Compound  Symmetry  Case  experiment  Method  Remark  Result
strontium tungstate (SrWO4)  I41/amd, No. 141  on the lattice of CaWO4  -  GGA-PBE  -  calculated band gap 4.57 eV
rock-salt PbTe  Fm-3m  -1% biaxial strain in the (001) plane  unstrained PbTe (Fm-3m): volume 33.73 Å³/atom (diffraction)  LDA  -  volume 31.5 Å³ per atom
LiCuAg6O4  C2, No. 5  -  -  GGA-PBE  doubtful: the cell's symmetry or starting geometry may have kept it from a lower structure  lattice constant a 8.543 Å; lattice constant b 9.759 Å; lattice constant c 5.844 Å; density 7.303 g/cm³; mean distance to the nearest neighbour 2.100 Å; β of the conventional cell 133.2 °
PbSiAs2  R3m, No. 160  -1.5% biaxial strain in the (0001) plane  -  PBE+D3(BJ)  -  strain normal to the (0001) plane 0.357 %
Cd5S2Se2Te  I-4m2, No. 119  -3% uniaxial strain along [001]  -  PET-OMat-S (machine-learned potential)  -  lowest optical phonon at the zone centre (negative if imaginary) 31.65 cm⁻¹
Hf2SiN3  C2/m  -  -  PET-OMat-S (machine-learned potential)  without LO-TO splitting  highest zone-center phonon 665 cm⁻¹
HfTiO2  P-6, No. 174  -  -  SevenNet-l3i5 (machine-learned potential)  -  formation energy -2.49 eV per atom
Mg2CdPb  Pmm2, No. 25  -1% biaxial strain in the (100) plane  -  GGA-PBE  -  mean in-plane stress, positive in tension -0.730 GPa
1T-tin(IV) selenide  P-3m1, No. 164  -  -  r²SCAN+rVV10  without LO-TO splitting  highest zone-center phonon 254 cm⁻¹
beta-germanium(IV) nitride  -  -  -  GGA-PBE  -  volume 12.9 Å³ per atom
InGaAl2SbAs3  Amm2, No. 38  -  -  GGA-PBEsol  -  electron effective mass 0.06 electron masses
HfZr3O8  Amm2, No. 38  +1.5% biaxial strain in the (001) plane  -  HSE06@PBE  -  calculated smallest direct gap 5.981 eV
Ge3Si3N8  Pm, No. 6  -  -  GLLB-SC  -  calculated band gap 5.22 eV
β-PbO  Pbcm  +2.25% shear strain between [001] and [100]  unstrained PbO (massicot (β), Pbcm): band gap 2.8 eV (approximate value)  HSE06@PBE  -  calculated band gap 2.97 eV
Zr2SSe3  C2, No. 5  -  -  GGA-PBEsol  -  formation energy -1.01 eV per atom
Pb2HfTiO6  P4/mmm, No. 123  -  -  WC  doubtful: it includes the strain energy of another functional's geometry  formation energy -2.44 eV per atom
Co5Ag6Ir  P3m1, No. 156  -  -  BLYP  -  magnetic moment 0.72 μB per atom
GaAl3N4  P3m1, No. 156  -1.6% uniaxial strain along [0001]  -  GGA-PBEsol  -  static dielectric constant 9.0
BaFCl  P4/nmm, No. 129  +0.75% biaxial strain in the (001) plane  -  GGA-PBEsol  -  strain normal to the (001) plane -0.846 %
Y5Pb3  P63/mcm, No. 193  -  -  GGA-PBEsol  -  density of states within about 0.4 eV of the Fermi level 0.683 states/eV per atom
C3Si5  Amm2  -  -  GGA-PBEsol  -  density 2.949 g/cm³; mean distance to the nearest neighbour 1.839 Å; lattice constant a 3.221 Å; lattice constant b 5.814 Å; lattice constant c 10.61 Å; mean distance from the C site to its 4 nearest neighbours 1.815 Å
SbGaPAs  Pmm2, No. 25  -  -  GGA-PBE  -  density of states within about 0.2 eV of the Fermi level 0.395 states/eV per atom; mean Fermi velocity 5.198 10⁵ m/s
Tm  P63/mmc  -  volume 30.10 Å³/atom (diffraction)  GGA-PBE  -  volume 34.2 Å³ per atom
Nb2RuCo  P4/mmm, No. 123  -  -  MACE-MPA-0 (machine-learned potential)  not the ground state  lowest optical phonon at the zone centre (negative if imaginary) -25.80 cm⁻¹
LiPdGa2  P4/mmm, No. 123  P4/mmm order with 33% unlike pairs  -  AM05  -  density of states within about 0.4 eV of the Fermi level 0.285 states/eV per atom
In2AsP  P-4m2, No. 115  -1% uniaxial strain along [001]  -  GGA-PBE  -  energy relative to the unstrained cell 0.378 meV/atom; uniaxial stress, positive in tension -0.433 GPa
WMoS2Se2  P-6m2, No. 187  -  -  GFN1-xTB (tight binding)  doubtful: it relaxed to a cell whose proportions differ from the given one's by over 8%  lowest optical phonon at the zone centre (negative if imaginary) 24.59 cm⁻¹
CABB (Cs2AgBiBr6)  P4/mmm, No. 123  P4/mmm order with 33% unlike pairs  -  RPBE+D3  doubtful: it includes the strain energy of another functional's geometry  energy relative to the Fm-3m order 70.14 meV/atom
In2O2BrI  P4mm, No. 99  -  -  PBE+D3(BJ)  -  density 6.180 g/cm³; mean distance to the nearest neighbour 2.537 Å; lattice constant a 3.839 Å; lattice constant c 8.539 Å; mean distance from the In site to its 4 nearest neighbours 2.187 Å
MoSSe  -  sheet, -3% biaxial strain in its plane  -  r²SCAN  -  ionization energy 5.68 eV
TlGaPAs  Pmm2, No. 25  -  -  PET-MAD-S 1.6 (machine-learned potential)  without LO-TO splitting  highest zone-center phonon 306 cm⁻¹
LiAg2Sb  Fm-3m  -  -  LDA  -  calculated band gap 0.00 eV